* ordered TlGaS$_{1.5}$Te$_{0.5}$ in P3m1, at p = 1.5 GPa: HSE06+D3(BJ) atomic volume 24.5 Å^3/atom
* ordered K$_{0.5}$Na$_{0.5}$ZnP in P-3m1: PET-OMAD-S+D3(BJ) (machine-learned potential) atomic volume 20.3 Å^3/atom
* PdAuAgSn2 in P3m1: r2SCAN+SOC atomic volume 20.5 Å^3/atom
* CuAlI$_{4}$ in I-4: PBEsol atomic volume 35.6 Å^3/atom
* RbAlS$_{2}$ in Ama2: LDA atomic volume 29.1 Å^3/atom
* TaVO5 in P-1: PBEsol atomic volume 11.0 Å^3/atom; vs experiment: TaVO5 (Pnma): volume 16.19 Å³/atom (diffraction)
* Au in Fm-3m, +3% biaxial strain in the (111) plane: HSE06 atomic volume 17.9 Å^3/atom; vs experiment: unstrained Au (Fm-3m): volume 16.88 Å³/atom (293 K, diffraction)
* rhombohedral LAO in R-3c, +0.8% (10-10) biaxial strain: r2SCAN atomic volume 11.0 Å^3/atom; vs experiment: unstrained LaAlO3 (R-3c): volume 11.05 Å³/atom (diffraction)